Computed values

formula & symmetry & system & functional & remark & theoretical band gap [eV] & observed \\
\hline
Tl7Sm6InSe14 & R-3 & start: r²SCAN & GW (G0W0@r2SCAN) & 4f levels left out & 1.44 & - \\
2H-PbI₂ & P-3m1, #164 & - & rev-vdW-DF2 & - & 2.12 & band gap = 2.32 eV (298 K, direct) \\
AlHF₂ & Cc, #9 & - & r2SCAN+rVV10 & - & 6.16 & - \\
ThTa₂O₄N₂ & C2/m, #12 & - & HSE06 & - & 3.62 & - \\
LaHTe & P63/mmc & - & r2SCAN+rVV10 & - & 2.25 & - \\
Cu₂ZnI₄ & I-4, #82 & - & HSE06 & - & 2.93 & Cu2ZnI4 (I-42m): band gap = 3.1 eV (film, optical absorption) \\
NaCl-type BaO & - & - & HSE06 & - & 3.32 & band gap = 4.2 eV (single crystal) \\
Zn2ZrTiN4 & Pm & - & HSE06+D3 & - & 2.59 & - \\
CsBa₂PdH₅ & I4/mcm, #140 & - & r2SCAN & - & 1.15 & - \\
Pb₂LaF₇ & I4, #79 & - & r2SCAN & - & 4.80 & - \\
In₂TeO₆ & P4₂/mnm, #136 & - & HSE06+D3 & - & 2.75 & - \\
Cs₂IBr & Fm-3m, #225 & - & HSE06 & - & 5.34 & - \\
InCl & Cmcm, #63 & - & DD-RSH-CAM with spin-orbit coupling & - & 1.58 & - \\
W2O5Cl2 & Fmm2 & - & HSE06 & - & 3.21 & - \\
CsLa₃Sb₂Te₂ & P6₃/mmc, #194 & - & r2SCAN+rVV10 & - & 0.54 & - \\
Ba₂LuTaO₆ & Fm-3m, #225 & - & HSE06 & - & 5.05 & - \\
Bi2MgGeO6 & R3 & - & r2SCAN & - & 3.54 & - \\
LiBaAs & P-6m2, #187 & - & HSE06 & - & 1.22 & - \\
RbCaI₃ & Pnma, #62 & - & HSE06 & - & 4.53 & - \\
Ba₃PbNd₈Pd₄O₂₀ & I4/m, #87 & treated as non-magnetic & r2SCAN & 4f levels left out & 2.71 & - \\
TiRh₂Cu & P4/mmm, #123 & - & r2SCAN & - & 0.00 & - \\
Zn₂GaSe₃Br & P1, #1 & - & HSE06 & - & 2.81 & - \\
HgSiF₆ & R-3, #148 & - & r2SCAN & - & 3.74 & - \\
K₃ScAs₂ & Ibam, #72 & - & r2SCAN+rVV10 & - & 1.33 & - \\
gamma-CsPbI₃ & Pnma, #62 & - & HSE06 & - & 2.32 & - \\
Ca₃InP₃ & Pnma, #62 & - & HSE06 & - & 1.68 & - \\
BeNiF₆ & P1, #1 & - & HSE06 & - & 3.39 & - \\
K2ZnGeO4 & I-4 & - & HSE06 & - & 4.71 & - \\
ilmenite-type CuVO3 & R-3 & - & DD-r2SCANH with spin-orbit coupling & - & 0.98 & - \\
GaAlO₃ & Pna2₁, #33 & - & HSE06 & - & 5.27 & GaAlO3 (alloy, R-3c): band gap = 6.45 eV (film, XPS energy-loss onset) \\
BaCa(OCN)₄ & I-4, #82 & - & r2SCAN & - & 5.18 & - \\
Na₅C₂H₃Cl₅ & P2/m, #10 & - & LDA & - & 4.60 & - \\